First-principles data

Q: What does optB86b-vdW give for CsCl-type GaRu?
A: The volume is 13.6 Å³/atom.
Experiment gives it a volume of 13.64 Å³/atom (diffraction).

Task: estimate the DFT-PBE result for C54-TiSi2.
Answer: energy of formation -0.56 eV/atom
Experimentally, TiSi2 (Fddd) has a formation enthalpy of -160 kJ/mol (mass spectrometry).

Q: What does vdW-DF2 give for Magnéli phase V4O7?
A: The volume is 10.7 Å³/atom.
Experiment gives it a volume of 9.82 Å³/atom (diffraction).

Q: What does HSE06+D3 give for LaPO4 in P21/c?
A: The computed least direct gap is 7.77 eV.
Experiment gives it a band gap of 8.7 eV.